Computed values

Within PBEsol ΔSCF, scaled to measurement, CsBaCaH$_{3}$S (P4/nmm) is found to have an estimated lowest 4f→5d absorption energy of Ce³⁺ of 2.04 eV.
Within r²SCAN+U ΔSCF, scaled to measurement, RbLiBaCaH$_{6}$ (F$\bar{4}$3m) (remark: in a strongly distorted host) is found to have an estimated lowest 4f→5d absorption energy of Ce³⁺ of 2.15 eV.